Simulation summary

We ran rev-vdW-DF2 on a 2D form of Cu<sub>2</sub>WP<sub>2</sub>Cl<sub>2</sub> (No. 42) (4 layers thick) (remark: doubtful) and found that its workfunction is 4.03 eV.
We ran TPSS on the (100) surface of rutile GeO2 (P42/mnm) (4.4 Å film) (remark: doubtful: it includes the strain energy of another functional's geometry) and found that its surface energy σ is 0.88 J/m2.
We ran SevenNet-l3i5+D3(BJ) (machine-learned potential) on Ga substituting for Si in Cu2HgSiSe4 (I-4) (1 in 4) and found that its ΔE<sub>sub</sub> is -0.40 eV.
When WGe<sub>2</sub> (tungsten digermanide) (No. 139) is calculated with DFT (PBE), the N(E) within ~0.2 eV of E<sub>F</sub> is 0.280 states/eV per atom and the mean carrier speed at the Fermi energy is 4.635 10⁵ m/s.
When ZnSiN2 (P3m1) (under -0.75% of biaxial strain in the (0001) plane (on the ordered crystal's own axes)) is calculated with DFT (PBEsol), the unit-cell parameter a is 3.021 Å and the c-axis length is 5.228 Å.
We ran DFT (PBE) on the (11-20) surface of RuPdSi4 (R-3m) (4.0 Å film) and found that its workfunction is 4.67 eV.
When a neutral nitrogen-site vacancy (site 2 of 4) in Sc<sub>3</sub>Al<sub>2</sub>GaN<sub>6</sub> (No. 146) (24 atoms/cell) is calculated with r2SCAN meta-GGA, the mean outward displacement of first-shell atoms from the defect site is -0.056 Å and the displacement d<sub>max</sub> of the most displaced host atom is 0.086 Å.
We ran PET-OMAD-S (machine-learned potential) on indium incorporated on the tin sublattice in half-Heusler ZrPdSn (1-in-8 replacement) and found that its ΔE<sub>sub</sub> is 0.82 eV.
When neutral silicon on the germanium site in Ge<sub>3</sub>Si<sub>3</sub>N<sub>8</sub> (No. 174) (pure-element reservoirs, 28-atom supercell) is calculated with MACE-MPA-0 (machine-learned potential), the defect formation energy is -2.40 eV.
We ran PBE0 on As substituting for O in KTaO3 (Pm-3m) (1 in 24) (remark: doubtful) and found that its computed largest E<sub>g</sub> near the Fermi energy is 1.017 eV. As measured, undoped KTaO3 (Pm-3m) has a band gap of 3.6 eV (powder, diffuse reflectance absorption spectroscopy).
We ran r2SCAN+D3(BJ) on Th<sub>2</sub>SiGeO<sub>8</sub> (No. 119) and found that its average volume per atom is 13.9 Å3/atom.
We ran DFT (PBEsol) on MnAuZn<sub>2</sub> (No. 123) and found that its elastic stiffness constant C<sub>12</sub> is 78.09 GPa, its elastic stiffness constant C<sub>13</sub> is 123.0 GPa, its elastic stiffness constant C<sub>33</sub> is 143.8 GPa, its elastic stiffness constant C<sub>44</sub> is 67.04 GPa, its maximum local spin moment is 2.642 μB and its Poisson's ratio (Voigt–Reuss–Hill average) is 0.349.
We ran BLYP on Cd2SSe (P3m1) and found that its computed largest E<sub>g</sub> near the Fermi energy is 0.662 eV and its computed occupied-unoccupied gap is 0.662 eV.
We ran LDA (VWN) on a sheet of HfSeTe (P3m1) (3 layers) and found that its N(E) within ~0.2 eV of E<sub>F</sub> is 0.238 states/eV per atom.
When chlorine incorporated on the oxygen sublattice (next to 1 Al and 3 Ga) in Al<sub>2</sub>InGaO<sub>6</sub> (No. 164) (16.7% Cl doping) is calculated with DFT-LDA, the unit-cell parameter a is 3.224 Å, the c-axis length is 13.02 Å, the average of the 4 shortest interatomic distances from the doping site is 2.636 Å and the ΔV/V (per-atom volumes) is 17.05 %.
When BaCd<sub>2</sub>Sb<sub>2</sub> (No. 164) is calculated with DFT (PBEsol), the unit-cell parameter a is 4.777 Å, the c-axis length is 7.995 Å, the volumetric mass density is 6.365 g/cm³, the nearest-neighbor distance averaged over all atoms is 2.998 Å and the shortest nearest-neighbor distance is 2.880 Å. Experiment gives BaCd2Sb2 (P-3m1) a = 4.77, c = 8.08 Å (single crystal, single-crystal X-ray diffraction).
When a (100) surface slab of CoAl<sub>6</sub> (~9 Å thick ({310} of the parent cubic lattice)) is calculated with DFT (PBE), the unit-cell parameter a is 3.910 Å, the unit-cell edge length b is 6.172 Å, the nearest-neighbor distance averaged over all atoms is 2.483 Å and the distance between the outermost atomic planes is 7.610 Å.
When SiGe<sub>3</sub>O<sub>8</sub> (No. 5) is calculated with DFT (PBEsol), the ΔH<sub>f</sub> is -1.95 eV atom⁻¹.
When Si<sub>3</sub>CGe<sub>2</sub> (No. 44) is calculated with DFT (PBEsol) (remark: doubtful: it includes the strain energy of another functional's geometry), the ΔH<sub>f</sub> is 0.16 eV atom⁻¹.
When a neutral silicon-site vacancy in Ge<sub>3</sub>Si (No. 187) (Ge-rich limit, 32-atom supercell) is calculated with r2SCAN meta-GGA, the defect formation energy is 2.81 eV.
We ran DFT-LDA on the (110) surface of L10 NiFe (P4/mmm) (7.0 Å film) (remark: doubtful: it includes the strain energy of another functional's geometry) and found that its surface energy σ is 3.28 J/m2.
We ran SevenNet-l3i5 (machine-learned potential) on Mo substituting for W in Nb3W (Fm-3m) (1 in 8) and found that its ΔE<sub>sub</sub> is 0.03 eV.
We ran DFT (PBE) on a 2D form of PbO (lead(II) oxide) and found that its electron affinity (EA) is 2.01 eV.
When Bi substituting for Sn in Ba2Sn (Pnma) (1 in 8) is calculated with DFT (PBE), the computed occupied-unoccupied gap is 0.000 eV.